r²SCAN+D3(BJ) run on Ti2NbMoN2 in P4mm finished: volume = 12 Å³/atom
DFT-PBEsol run on Hf2CrN in R-3m finished: magnetic moment = 0.3 μB/atom
DFT (r2SCAN) run on InGaAl2Sb4 in P-42m finished: electron effective mass = 0.13 m_e
r²SCAN+D3(BJ) run on BiSbTe2I2 in Pm finished: formation energy = -0.5 eV/atom
hybrid DFT (HSE06) run on alpha-ThSi2-type LaGe2 in I41/amd, +0.5% uniaxial strain parallel to [001] finished: volume = 24 Å³/atom
evGW0@r²SCAN run on Sr2ZrO4 in Pbam finished: calculated smallest direct gap = 5.468 eV
BEEF-vdW run on ordered Zn0.8Hg0.2Te in R3m (remark: doubtful: the gap is so narrow that the bands may be inverted) finished: hole mass (harmonic mean over directions) = 0.107 m_e
DFT-PBEsol run on Ti4C5 in I4/m (remark: without LO-TO splitting) finished: highest zone-center phonon = 616 cm-1
DFT-PBEsol run on TaNbCo6Al4 in I4/mmm, biaxially strained by -0.75% in the (001) plane finished: lowest optical phonon at the zone centre (negative if imaginary) = 104.2 cm⁻¹
vdW-DF2 run on Ti4N3 in Cmmm finished: volume = 12 Å³/atom
hybrid DFT (HSE06) run on La3AuZn2 in P4/mmm finished: bulk modulus = 52 GPa
MACE-MPA-0 (machine-learned potential) run on Mg2NiO3 in Immm, -1% uniaxial strain along [100] finished: volume = 10 Å³/atom
hybrid DFT (HSE06) run on BaMgAlSn2 in I-4m2 finished: calculated band gap = 0.0 eV
PET-MAD-S 1.6+D3(BJ) (machine-learned potential) run on wurtzite ZnO in P63mc finished: volume = 12 Å³/atom [lab value: volume 11.90 Å³/atom (293 K, diffraction)]
DFT (r2SCAN) run on CdHgZnTe3 in Cm (remark: without LO-TO splitting) finished: highest zone-center phonon = 172 cm-1
DFT-PBEsol run on AlB2-type ZrB2 in P6/mmm, +4.5% shear strain between [0001] and [1-100] finished: density of states within about 0.2 eV of the Fermi level = 0.107 states/eV per atom, Drude plasma energy (mean over directions) = 4.445 eV, resistivity times mean free path, ρλ (mean over directions) = 22.78 10⁻¹⁶ Ω m², energy relative to the unstrained cell = 16.85 meV/atom, shear stress = 11.95 GPa